With PBEsol+U, we obtain for 3R-CuLaO2 ((0001)-plane biaxial strain: +1.2%) a V/N of 18 Å³ per atom. Measurements on unstrained CuLaO2 (R-3m) find a volume of 18.10 Å³/atom (diffraction). With PET-OMat-S (machine-learned potential), we obtain for NTiV (space group P4/nmm) a lowest optical-branch frequency at the BZ center (negative for an imaginary mode) of 183.9 cm⁻¹.